When unstrained MoPt (phase not stated) is measured, the density is 15.7 g/cm³ (approximate). Calculations on MoPt (space group P-6m2) (-2% biaxial strain in the (0001) plane) with DFT-PBEsol yield a cell parameter a of 2.724 Å, a unit-cell edge length c of 4.549 Å, a crystallographic density Dx of 16.54 g cm⁻³, a nearest-neighbor distance averaged over all atoms of 2.724 Å, a minimum first-shell coordination distance d_min of Pt of 2.724 Å and a longest Pt–neighbour distance in the first coordination sphere of 2.765 Å. With DFT-PBE, we obtain for AgCuMn2As2 (space group Pm) (+0.75% uniaxial strain along [100]) a cell parameter a of 7.207 Å, a b-axis length of 3.618 Å, a unit-cell edge length c of 7.901 Å, a crystallographic density Dx of 7.398 g cm⁻³, a nearest-neighbor distance averaged over all atoms of 2.498 Å and a minimum first-shell coordination distance d_min of As of 2.413 Å. Calculations on SnMoO4 (space group Cmmm) (+1% biaxial strain in the (001) plane) with DFT-PBE yield a cell parameter a of 6.804 Å, a b-axis length of 6.824 Å, a unit-cell edge length c of 3.201 Å, a crystallographic density Dx of 6.226 g cm⁻³, a nearest-neighbor distance averaged over all atoms of 2.056 Å and a minimum first-shell coordination distance d_min of Sn of 2.100 Å. Calculations on InLiNa2F6 (space group Fm-3m) with DFT-PBEsol yield a cell parameter a of 8.046 Å, a crystallographic density Dx of 3.593 g cm⁻³ and a nearest-neighbor distance averaged over all atoms of 2.149 Å. With PBE+D3(BJ), we obtain for ScSbSe2Te (space group R3m) a cell parameter a of 3.983 Å, a unit-cell edge length c of 28.63 Å, a crystallographic density Dx of 5.728 g cm⁻³, a nearest-neighbor distance averaged over all atoms of 2.791 Å, a minimum first-shell coordination distance d_min of Te of 2.837 Å and a longest Te–neighbour distance in the first coordination sphere of 2.837 Å. Calculations on CrTi4C5 (space group C2/m) with DFT-PBE yield a cell parameter a of 5.237 Å, a b-axis length of 3.041 Å, a unit-cell edge length c of 12.46 Å and a ∠(a, c) of the conventional cell of 98.10 degrees. Calculations on GaInO3 (space group R32) with DFT-PBEsol yield a cell parameter a of 5.284 Å, a unit-cell edge length c of 13.92 Å, a crystallographic density Dx of 6.886 g cm⁻³ and a nearest-neighbor distance averaged over all atoms of 2.031 Å. Calculations on GaIn7 (space group Cmmm) with DFT-PBE yield a cell parameter a of 6.470 Å, a b-axis length of 9.749 Å, a unit-cell edge length c of 6.706 Å, a crystallographic density Dx of 6.857 g cm⁻³, a nearest-neighbor distance averaged over all atoms of 3.235 Å and a minimum first-shell coordination distance d_min of In of 3.235 Å. Calculations on cubic CsGeBr3 (space group Pm-3m) with DFT-r2SCAN yield a cell parameter a of 5.531 Å, a crystallographic density Dx of 4.369 g cm⁻³ and a nearest-neighbor distance averaged over all atoms of 2.995 Å. In experiments on unstrained Zr3GeO8 (I-42m), a = 5.005, c = 10.55 Å (neutron diffraction). Calculations on Zr3GeO8 (space group I-42m) (+1.6% isotropic strain within the (001) plane) with DFT-PBE yield a cell parameter a of 5.122 Å, a unit-cell edge length c of 10.46 Å, a crystallographic density Dx of 5.739 g cm⁻³, a nearest-neighbor distance averaged over all atoms of 1.974 Å, a minimum first-shell coordination distance d_min of Zr of 2.077 Å and a longest Zr–neighbour distance in the first coordination sphere of 2.272 Å. With DFT-PBEsol, we obtain for MnFePtNi5 (space group Amm2) a cell parameter a of 3.557 Å, a b-axis length of 7.163 Å, a unit-cell edge length c of 7.165 Å, a crystallographic density Dx of 10.90 g cm⁻³ and a nearest-neighbor distance averaged over all atoms of 2.468 Å. Calculations on Cd2SSe (space group Cm) (Cm chemical order, 44% hetero-pairs) with DFT-r2SCAN yield a cell parameter a of 15.69 Å, a b-axis length of 4.255 Å, a unit-cell edge length c of 10.12 Å, a crystallographic density Dx of 5.135 g cm⁻³, a nearest-neighbor distance averaged over all atoms of 2.578 Å and a ∠(a, c) of the conventional cell of 105.3 degrees. Calculations on CoCdCl4 (space group C2/m) with rev-vdW-DF2 yield a cell parameter a of 11.58 Å, a b-axis length of 3.659 Å, a unit-cell edge length c of 6.482 Å, a crystallographic density Dx of 3.857 g cm⁻³, a nearest-neighbor distance averaged over all atoms of 2.478 Å and a ∠(a, c) of the conventional cell of 101.0 degrees. With DFT-PBEsol, we obtain for Ag2LiF6 (space group P321) a cell parameter a of 5.358 Å, a unit-cell edge length c of 4.789 Å, a crystallographic density Dx of 4.695 g cm⁻³ and a nearest-neighbor distance averaged over all atoms of 1.975 Å. Calculations on Al4CuRh (space group I422) (+1% uniaxial strain parallel to [110]) with DFT-PBE yield a cell parameter a of 6.059 Å, a unit-cell edge length c of 5.045 Å, a crystallographic density Dx of 4.920 g cm⁻³, a nearest-neighbor distance averaged over all atoms of 2.571 Å, a minimum first-shell coordination distance d_min of Rh of 2.523 Å and a longest Rh–neighbour distance in the first coordination sphere of 2.603 Å. As measured, unstrained MgO (Fm-3m) has a density of 3.58 g/cm³ (Irtran 5). With DFT-PBEsol, we obtain for B4 MgO (+2.4% uniaxial strain parallel to [0001]) a cell parameter a of 3.278 Å, a unit-cell edge length c of 5.143 Å, a crystallographic density Dx of 2.797 g cm⁻³, a nearest-neighbor distance averaged over all atoms of 1.978 Å, a minimum first-shell coordination distance d_min of Mg of 1.978 Å and a longest Mg–neighbour distance in the first coordination sphere of 1.997 Å. With DFT-PBE, we obtain for SrHfCu2Sb4 (space group P4mm) (at 2 GPa) a cell parameter a of 4.279 Å, a unit-cell edge length c of 9.981 Å, a crystallographic density Dx of 8.000 g cm⁻³ and a nearest-neighbor distance averaged over all atoms of 2.870 Å. Calculations on Al5In2AsSb4P2 (space group Cm) (-0.5% uniaxial strain parallel to [100]) with DFT-PBEsol yield a cell parameter a of 18.29 Å, a b-axis length of 4.236 Å, a unit-cell edge length c of 10.38 Å, a crystallographic density Dx of 4.391 g cm⁻³, a nearest-neighbor distance averaged over all atoms of 2.522 Å and a minimum first-shell coordination distance d_min of P of 2.390 Å. Calculations on NiCoVSi3 (space group R3m) (+2.4% uniaxial strain parallel to [0001]) with DFT-r2SCAN yield a cell parameter a of 3.760 Å, a unit-cell edge length c of 38.53 Å, a crystallographic density Dx of 5.338 g cm⁻³, a nearest-neighbor distance averaged over all atoms of 2.321 Å, a minimum first-shell coordination distance d_min of V of 2.306 Å and a longest V–neighbour distance in the first coordination sphere of 2.698 Å. With PBE+D3(BJ), we obtain for MoW3Se8 (space group P-6m2) a cell parameter a of 3.280 Å, a unit-cell edge length c of 25.55 Å, a crystallographic density Dx of 8.924 g cm⁻³, a nearest-neighbor distance averaged over all atoms of 2.534 Å, a minimum first-shell coordination distance d_min of Mo of 2.528 Å and a longest Mo–neighbour distance in the first coordination sphere of 2.528 Å. With DFT-PBEsol, we obtain for PtRhO4 (space group Cmmm) (-0.75% uniaxial strain parallel to [010]) a cell parameter a of 6.338 Å, a b-axis length of 6.329 Å, a unit-cell edge length c of 3.137 Å, a crystallographic density Dx of 9.555 g cm⁻³, a nearest-neighbor distance averaged over all atoms of 1.955 Å and a minimum first-shell coordination distance d_min of Rh of 1.944 Å. With DFT-PBEsol, we obtain for Al4CuNi3 (space group R-3m) (-1% isotropic strain within the (0001) plane) a cell parameter a of 4.036 Å, a unit-cell edge length c of 20.09 Å, a crystallographic density Dx of 6.111 g cm⁻³, a nearest-neighbor distance averaged over all atoms of 2.466 Å, a minimum first-shell coordination distance d_min of Cu of 2.489 Å and a longest Cu–neighbour distance in the first coordination sphere of 2.546 Å. With DFT-PBEsol, we obtain for BiLi5O (space group F-43m) (pressurized to 2 GPa) a cell parameter a of 7.626 Å, a crystallographic density Dx of 3.889 g cm⁻³, a nearest-neighbor distance averaged over all atoms of 2.100 Å, a minimum first-shell coordination distance d_min of Li of 1.675 Å, a longest Li–neighbour distance in the first coordination sphere of 3.302 Å and a volumetric change of -7.046 %. Calculations on AgAl (space group C2/m) (+1% isotropic strain within the (100) plane) with DFT-PBE yield a cell parameter a of 9.596 Å, a b-axis length of 2.969 Å, a unit-cell edge length c of 4.830 Å, a crystallographic density Dx of 6.571 g cm⁻³, a nearest-neighbor distance averaged over all atoms of 2.766 Å and a minimum first-shell coordination distance d_min of Ag of 2.766 Å. In experiments on NbN (NaCl type, Fm-3m) at ambient pressure, the density is 8.4 g/cm³. In experiments on NbN (WC type, P-6m2) at ambient pressure, a = 2.95, c = 2.772 Å (N-deficient, NbN0.80-NbN0.90). With DFT-PBEsol, we obtain for WC-type NbN (pressurized to 3 GPa) a cell parameter a of 2.920 Å, a unit-cell edge length c of 2.844 Å, a crystallographic density Dx of 8.453 g cm⁻³, a nearest-neighbor distance averaged over all atoms of 2.206 Å, a minimum first-shell coordination distance d_min of N of 2.206 Å and a longest N–neighbour distance in the first coordination sphere of 2.206 Å. In the lab, TiSO5 (Pnma) shows a = 10.953, b = 5.152, c = 6.426 Å (298 K, diffraction, on the paper's own axes). In the lab, unstrained TiSO5 (orthorhombic, Pmn21) shows a density of 2.96 g/cm³. With DFT-PBEsol, we obtain for TiSO5 (space group Pnma) (+1% uniaxial strain along [010]) a cell parameter a of 11.09 Å, a b-axis length of 5.307 Å, a unit-cell edge length c of 6.568 Å, a crystallographic density Dx of 2.748 g cm⁻³, a nearest-neighbor distance averaged over all atoms of 1.562 Å and a minimum first-shell coordination distance d_min of O of 1.463 Å. Calculations on FeIrNi2 (space group Pmm2) (+0.5% uniaxial strain along [010]) with DFT-PBE yield a cell parameter a of 3.613 Å, a b-axis length of 3.698 Å, a unit-cell edge length c of 7.272 Å, a crystallographic density Dx of 12.49 g cm⁻³, a nearest-neighbor distance averaged over all atoms of 2.527 Å and a minimum first-shell coordination distance d_min of Ir of 2.558 Å. Calculations on Ru2WTi (space group P4/mmm) (-1.5% isotropic strain within the (001) plane) with DFT-PBEsol yield a cell parameter a of 2.913 Å, a unit-cell edge length c of 6.666 Å, a crystallographic density Dx of 12.74 g cm⁻³, a nearest-neighbor distance averaged over all atoms of 2.615 Å, a minimum first-shell coordination distance d_min of W of 2.723 Å and a longest W–neighbour distance in the first coordination sphere of 3.333 Å. Calculations on HgCo3Er3 (space group Cmcm) with DFT-PBE yield a cell parameter a of 4.223 Å, a b-axis length of 9.851 Å and a unit-cell edge length c of 13.00 Å. Calculations on Cd2SeTe (space group P3m1) (-0.8% isotropic strain within the (0001) plane) with DFT-PBEsol yield a cell parameter a of 4.398 Å, a unit-cell edge length c of 7.306 Å, a crystallographic density Dx of 5.854 g cm⁻³, a nearest-neighbor distance averaged over all atoms of 2.668 Å, a minimum first-shell coordination distance d_min of Te of 2.757 Å and a longest Te–neighbour distance in the first coordination sphere of 2.801 Å. Experiment gives RuO2 (P42/mnm) a = 4.51, c = 3.11 Å (tetragonal) and a density of 6.97 g/cm³ (tetragonal, relative density). Calculations on rutile-type RuO2 with DFT-PBEsol yield a cell parameter a of 4.466 Å, a unit-cell edge length c of 3.092 Å, a crystallographic density Dx of 7.166 g cm⁻³, a nearest-neighbor distance averaged over all atoms of 1.933 Å and a minimum Ru–neighbor distance d_min of 1.933 Å. With DFT-PBEsol, we obtain for NbZr3Hf2N6 (space group P3m1) a cell parameter a of 3.113 Å, a unit-cell edge length c of 16.32 Å, a crystallographic density Dx of 9.788 g cm⁻³, a nearest-neighbor distance averaged over all atoms of 2.239 Å, a minimum first-shell coordination distance d_min of Hf of 2.227 Å and a longest Hf–neighbour distance in the first coordination sphere of 2.283 Å.